Computed values

fluorite-type cobalt disilicide | r2SCAN+rVV10 | lowest zone-center optical phonon frequency (negative if imaginary): 344.2 cm⁻¹
SnGeSb<sub>4</sub>Te<sub>8</sub> (C2/m) | PBE | ΔE<sub>f</sub>: 0.0 eV/atom
Ba4ZnCdSn2 (R-3m) | PBE | lowest zone-center optical phonon frequency (negative if imaginary): 40.59 cm⁻¹
Li3LaBi2 (P-3m1), +1% biaxial strain in the (0001) plane | PBEsol | lattice constant a: 4.734 Å | unit-cell edge length c: 7.416 Å | calculated density: 6.666 g/cm³ | average nearest-neighbor distance: 2.931 Å | shortest center-to-vertex distance in the La coordination polyhedron: 3.317 Å | maximum distance from La to its first-shell neighbors: 3.785 Å [lab value: unstrained Li3LaBi2 (P-3m1): a = 4.701, c = 7.543 Å (200 K, diffraction)]
MgLa6Al (P4/mmm) | optB88-vdW | DOS within ~0.2 eV of E<sub>F</sub>: 1.290 states/eV per atom
Bi2ZrWO8 (C2) | PBEsol | lattice constant a: 7.104 Å | unit-cell parameter b: 11.21 Å | unit-cell edge length c: 5.124 Å | calculated density: 8.582 g/cm³ | average nearest-neighbor distance: 2.004 Å | lattice parameter β (conventional cell): 128.9 degrees
In2Ga4Se3S3, sheet | HSE06@PBE (remark: doubtful) | electron affinity: 3.7 eV
Pt<sub>2</sub>Bi<sub>2</sub>Te<sub>5</sub> (platinum bismuth telluride) (P-3m1) | MS2 (remark: doubtful: it includes the strain energy of another functional's geometry) | ΔE<sub>f</sub>: -0.2 eV/atom
Hf2ZrTiS8 (P2/m), -3% biaxial strain in the (001) plane | PBE+D3(BJ) | lattice constant a: 5.970 Å | unit-cell parameter b: 3.449 Å | unit-cell edge length c: 11.49 Å | calculated density: 5.283 g/cm³ | average nearest-neighbor distance: 2.473 Å | shortest center-to-vertex distance in the S coordination polyhedron: 2.425 Å
Mo6Co7 (R-3m), +1.6% biaxial strain in the (0001) plane | WC | magnetic moment per atom: 0.1 μB per atom
Ruddlesden-Popper Sr2TiO4 (I4/mmm), -0.75% biaxial strain in the (100) plane | r2SCAN+rVV10 | computed energy band gap: 2.4 eV [lab value: unstrained Sr2TiO4 (I4/mmm): band gap 3.25 eV (powder, photoelectrochemical photocurrent spectrum)]
Co3Au3Sn2 (R3m) | WC | DOS within ~0.2 eV of E<sub>F</sub>: 0.839 states/eV per atom | DOS spin polarization near E<sub>F</sub>: -48.46 % | largest local magnetic moment (spin contribution): 1.558 μ_B
Si<sub>2</sub>As<sub>3</sub>PO<sub>14</sub> (P1), biaxial ε<sub>∥</sub> = -2%, (001) plane | PET-OMAD-S (machine-learned potential) | V/N: 10 A^3/atom
WTiO<sub>4</sub> (tungsten titanium oxide) (Cmmm) | LAK (remark: doubtful: it includes the strain energy of another functional's geometry) | ΔE<sub>f</sub>: -2.7 eV/atom
GaInAsSb (P3m1), cell parameters taken from InGaPSb | LAK | computed energy band gap: 0.0 eV
Y<sub>2</sub>Sc<sub>3</sub>AlN<sub>6</sub> (yttrium scandium aluminum nitride) (P3m1), (0001) plane strained biaxially by +1.5%, remaining dimensions unchanged | LDA | ΔE vs. the undeformed cell: 7.826 meV per atom | mean biaxial stress (tension positive): 7.310 GPa
Zn<sub>2</sub>SSe (R-3m) | PBEsol | calculated density: 5.885 g/cm³ | average nearest-neighbor distance: 2.554 Å | lattice constant a: 3.626 Å | unit-cell edge length c: 35.96 Å | average of the 6 shortest interatomic distances from the Zn site: 2.575 Å
ScIn<sub>2</sub>GaO<sub>6</sub> (scandium indium gallium oxide) (R3), biaxial ε<sub>∥</sub> = -1.5%, (10-10) plane | RPBE | computed energy band gap: 2.6 eV
TiSi<sub>2</sub>O<sub>6</sub> (C222) | LDA | lattice constant a: 5.124 Å | unit-cell parameter b: 9.367 Å | unit-cell edge length c: 5.798 Å | calculated density: 2.387 g/cm³ | average nearest-neighbor distance: 1.634 Å | shortest center-to-vertex distance in the O coordination polyhedron: 1.609 Å
awaruite (Ni<sub>3</sub>Fe), biaxial ε<sub>∥</sub> = -2%, (001) plane | EAM (force field) | ΔE vs. the undeformed cell: 11.79 meV per atom | mean biaxial stress (tension positive): -9.926 GPa
WTaS<sub>2</sub>Se<sub>2</sub>, atomically thin sheet, in-plane uniaxial ε = -0.8%, ⊥ shortest lattice translation | PBEsol | lattice constant a: 3.301 Å | unit-cell parameter b: 5.658 Å | average nearest-neighbor distance: 2.451 Å | separation of the outermost nuclei along the surface normal: 3.442 Å | shortest center-to-vertex distance in the W coordination polyhedron: 2.391 Å | maximum distance from W to its first-shell neighbors: 2.545 Å
HfSiC<sub>2</sub> (P6<sub>3</sub>mc), biaxial ε<sub>∥</sub> = +0.5%, (10-10) plane | SevenNet-0 (machine-learned potential) | ΔE vs. the undeformed cell: 0.574 meV per atom | mean biaxial stress (tension positive): 1.432 GPa
Ni<sub>3</sub>PtGeSi<sub>3</sub> (Pm), biaxial ε<sub>∥</sub> = +4.5%, (010) plane | PBE | DOS within ~0.2 eV of E<sub>F</sub>: 0.353 states/eV per atom
GaAlIn₄As₂Sb₄ (#8), ε_biax = +1% in the (010) plane, all other strains zero | PBEsol | computed energy band gap: 0.0 eV
InAlO<sub>3</sub> (indium aluminum oxide) (R3c) | SevenNet-l3i5 (machine-learned potential) | incompressibility: 167 GPa
Ba<sub>2</sub>HgCuO<sub>4</sub> (barium mercury copper oxide) (P4/mmm), biaxial ε<sub>∥</sub> = +1.6%, (100) plane | PBEsol | DOS within ~0.2 eV of E<sub>F</sub>: 0.090 states/eV per atom | ΔE vs. the undeformed cell: 3.347 meV per atom | mean biaxial stress (tension positive): 2.011 GPa
GeGa<sub>4</sub>Te<sub>7</sub> (P-3m1) | LDA (remark: doubtful: it includes the strain energy of another functional's geometry) | ΔE<sub>f</sub>: -0.2 eV/atom
Na<sub>4</sub>LiBr<sub>5</sub> (sodium lithium bromide) (I4/mmm) | PBE | lowest zone-center optical phonon frequency (negative if imaginary): -102.0 cm⁻¹ | ε<sub>∞</sub> (isotropic average): 2.916
potassium tantalate (KTaO<sub>3</sub>) (R-3) | LDA | hole effective mass (harmonic mean over directions): 1.971 mₑ
In<sub>2</sub>B<sub>2</sub>AsSb<sub>3</sub> (Pmm2) | PET-OMat-S (machine-learned potential) (remark: doubtful: it relaxed to a cell whose proportions differ from the given one's by over 8%) | V/N: 25 A^3/atom
tetragonal lead titanate, (110) plane strained biaxially by +2%, remaining dimensions unchanged | PBE (remark: doubtful: it relaxed to a cell whose proportions differ from the given one's by over 8%) | computed energy band gap: 1.9 eV
rock-salt indium nitride (Fm-3m) | r2SCAN | calculated density: 8.482 g/cm³ | average nearest-neighbor distance: 2.328 Å | lattice constant a: 4.655 Å | shortest distance between indium and a neighbouring atom: 2.328 Å [lab value: InN (wurtzite, P63mc): density 6.81 g/cm³ (300 K)]